DFT results

compound  space group  system  method  remark  result  observed
HfTaV₂O₆  R3, #146  under an applied pressure of 15 GPa  r2SCAN  -  (V − V0)/V0 -6.606 %  -
CuCN  P6mm, #183  (112̄0)-plane biaxial strain: +1.2%  r2SCAN  -  hole conductivity effective mass (directional harmonic mean) 2.222 mₑ; E_strain 4.176 meV atom⁻¹; average of the two in-plane principal stresses (tension taken as positive) 3.721 GPa  -
CsAgCdS2  I-4m2  -  mTASK  doubtful  hole conductivity effective mass (directional harmonic mean) 1.083 mₑ  -
Sc3Y2Ga2N7  R3m  -2.4% biaxial strain in the (0001) plane  EV93  -  hole conductivity effective mass (directional harmonic mean) 0.590 mₑ  -
Ga₄P₃As  I4̄2m, #121  at the lattice parameters of Ga₄P₃Sb  r2SCAN  -  strong-absorption onset (α = 10 μm⁻¹) 2.486 eV; optical reflectance for 589 nm light 34.42 %; refractive index at 589 nm 3.826; optical extinction coefficient at a wavelength of 589 nm 0.215; refractive index at 193 nm 1.433; optical extinction coefficient at a wavelength of 193 nm 2.800  -
delafossite LaCuO2  R-3m  +1.6% biaxial strain in the (10-10) plane  HSE06  -  length of lattice vector c 17.31 Å; density ρ 5.287 g cm⁻³; average nearest-neighbor distance ⟨dNN⟩ 1.977 Å; shortest center-to-vertex distance in the La coordination polyhedron 2.437 Å; longest La–neighbour distance in the first coordination sphere 2.468 Å; strain component in the direction normal to (101̄0) -1.359 %  unstrained LaCuO2 (R-3m): a = 3.83, c = 17.1 Å (diffraction)
GeSnC  Ima2, #46  under an applied pressure of 9 GPa  r2SCAN  -  density of electronic states g(E) within roughly 0.2 eV on either side of the Fermi level 0.347 states/eV per atom  -
HgPb3Se2Te2  Cmmm  -2.4% biaxial strain in the (010) plane  PBEsol  -  average of the two in-plane principal stresses (tension taken as positive) -3.938 GPa  -